Within SCAN+rVV10, a (010)-oriented surface of orthorhombic Cu₂SiTe₃ in Fdd2, orthorhombic (12.5 Å thin film) is found to have a VBM depth below vacuum of 5.04 eV. Within r2SCAN, a neutral N vacancy defect (site 5 of 5) in trigonal Ti₅NbCN₅ in P3m1, trigonal (48-site supercell) is found to have a mean outward displacement of first-shell atoms from the defect site of 0.068 Å and a largest displacement of a host atom of 0.105 Å. Neutral antisite Y on the In sublattice (site 2 of 3) in monoclinic Y₆In₅Ga in C2/m, monoclinic (36-site supercell) was studied in r2SCAN, where its electronic DOS in a window of about ±0.4 eV centered on the Fermi energy equals 0.654 states/eV per atom. The (10-11) surface of CaSnO3 in R-3 (13.6 Å film) was studied in HISS+SOC, where its calculated E_gap equals 4.62 eV. As measured, bulk CaSnO3 (R-3) has a band gap of 4.4 eV (powder, optical absorption). A (100)-oriented surface of monoclinic InGa₃Al₂N₆ in C2, monoclinic (14.4 Å thin film) was studied in optPBE-vdW, where its EA equals 4.35 eV. cubic TiMo₃ in Fm3̄m, cubic was studied in PBEsol, where its average volume per atom equals 15.2 Å^3/atom. Within PBEsol+DMFT, rhombohedral Ti₃CrCN₃ in R3m, rhombohedral is found to have a largest long-lived d-shell local moment in the paramagnetic state of 1.968 μB and a largest instantaneous d-shell magnetic moment of 2.477 μB. A neutral Zn vacancy defect in tetragonal Rh₃Zn in I4/mmm, tetragonal (32-site supercell) was studied in HSE12s, where its electronic DOS in a window of about ±0.4 eV centered on the Fermi energy equals 0.618 states/eV per atom. A (101̄0)-oriented surface of hexagonal BaIrO₃ in P6₃mc, hexagonal (4.9 Å thin film) was studied in PBEsol, where its work function φ equals 2.58 eV. A two-dimensional crystal of monoclinic Sn₂ZrF₈ in C2/m, monoclinic (layer count 1) was studied in HISS (remark: doubtful), where its hole conductivity effective mass (directional harmonic mean) equals 1.921 m₀. Within HSE06, a (100)-oriented surface of tetragonal TiNb₃C₂N₂ in I4/mmm, tetragonal (10.9 Å thin film) is found to have an electronic DOS in a window of about ±0.2 eV centered on the Fermi energy of 0.316 states/eV per atom. The (100) surface of tetragonal YOCl in P4/nmm (7.7 Å film) was studied in PBEsol, where its calculated E_gap equals 4.61 eV. ZrCuSi in Pnma was studied in HSE06, where its electronic DOS in a window of about ±0.4 eV centered on the Fermi energy equals 0.326 states/eV per atom. Substitutional Ta on the Nb site (next to 2 Mo, 4 Nb and 2 W) in orthorhombic Nb₂WMo₄ in Fmm2, orthorhombic (12.5% Ta doping) was studied in r2SCAN, where its electronic DOS in a window of about ±0.4 eV centered on the Fermi energy equals 0.553 states/eV per atom. Substitutional Cr on the Cu site in cubic Cu₃N (8.33% Cr doping) was studied in r2SCAN, where its total spin magnetic moment of the cell equals 4.952 μB. Within r2SCAN, a (111)-oriented surface of cubic Ti₃Ga in Pm3̄m, cubic (11.5 Å thin film) is found to have a γ_surf of 2.02 J/m2. rhombohedral MgPd₆Ga₈ in R3̄, rhombohedral was studied in HSE06, where its calculated E_gap equals 0.00 eV. Substitutional Pb on the In site in hexagonal Mg₃In in P6₃/mmc, hexagonal (1/12 substitution) was studied in OFR2 (remark: doubtful: it includes the strain energy of another functional's geometry), where its energy of substitution equals 0.14 eV. orthorhombic CuCo₂Sn₂ in Pmma, orthorhombic was studied in r2SCAN (remark: doubtful), where its heat of formation equals 0.04 eV per atom. Substitutional Ni on the Si site (next to 3 Ru, 4 Sc and 2 Ti) in monoclinic Sc₂TiRu₃Si₃ in Cm, monoclinic (1/9 substitution) was studied in AM05 (remark: doubtful: it includes the strain energy of another functional's geometry), where its energy of substitution equals 1.74 eV. Within HSE06, orthorhombic CaAl₂Te₄ in Cccm, orthorhombic is found to have a calculated widest band gap in the vicinity of the Fermi level of 2.106 eV and a calculated energy of the lowest unoccupied state relative to the highest occupied state of 2.106 eV. Substitutional Bi on the Sb site in monoclinic Ba₂LaSbO₆ in C2/m, monoclinic (1/4 substitution) was studied in HSE06, where its calculated widest band gap in the vicinity of the Fermi level equals 4.041 eV and its calculated energy of the lowest unoccupied state relative to the highest occupied state equals 4.041 eV. Within N12-SX, a (001)-oriented surface of triclinic KBr₃ in P1̄, triclinic (14.0 Å thin film) is found to have a calculated E_gap of 3.01 eV. A (100)-oriented surface of tetragonal URu₂Si₂ in I4/mmm, tetragonal (6.2 Å thin film) was studied in r2SCAN (remark: not the ground state), where its work function φ equals 4.11 eV.